Calculated properties

[r²SCAN] VTl₂LiO₄ [Cmc2₁]: CBM effective mass = 1.60 m₀
[r2SCAN+U] MoSrO₃ [P-1]: CBM effective mass = 1.50 m₀
[r²SCAN] YHS [P-6m2]: CBM effective mass = 0.32 m₀
[r2SCAN+rVV10] Ge₃F₈ [P2₁/c]: CBM effective mass = 1.00 m₀
[r2SCAN+rVV10] Sr₂Ba₃Sb₃ [P6₃/mcm]: CBM effective mass = 0.36 m₀
[r²SCAN] NaKP₃ [Fmmm]: CBM effective mass = 0.36 m₀
[r2SCAN+rVV10] C4H4N2 [Pna21]: CBM effective mass = 4.60 m₀
[r2SCAN+rVV10] HgBiKS₃ [P2₁/m]: CBM effective mass = 0.51 m₀
[r²SCAN] Rh₂PbLi₂O₆ [C2/m]: CBM effective mass = 0.88 m₀
[r²SCAN] NbSmNaKO₅ [P4/nmm]: CBM effective mass = 0.87 m₀
[r2SCAN+rVV10] ZrP₂S₇ [Fddd]: CBM effective mass = 2.70 m₀
[r²SCAN] Zn₂Cu₃Ca₄As₅ [P6₃/mmc]: CBM effective mass = 0.19 m₀
[r²SCAN] antifluorite Mg₂Ge: CBM effective mass = 0.27 m₀; vs lab value: electron mass = 0.18 m_e (quoted in a review)
[r²SCAN] Cu2Sc2O5 [Pna21]: CBM effective mass = 9.00 m₀
[r2SCAN+rVV10] PtNa₂Br₆ [R-3]: CBM effective mass = 1.80 m₀
[r²SCAN] Pu₃NaK₂O₁₂ [R-3m]: CBM effective mass = 2.40 m₀